Simulation summary

At the r2SCAN+D3(BJ) level, MgSiO3 (P21/m) (remark: without LO-TO splitting) shows a top optical phonon of 1048 cm-1. When MgSiO3 (R-3) is measured, the highest zone-centre phonon is 802 cm⁻¹ (powder, 293 K, Raman spectroscopy). According to LAK, Ga5PAs3Sb (Imm2) (remark: doubtful: it includes the strain energy of another functional's geometry) has an energy of formation of -0.42 eV/atom.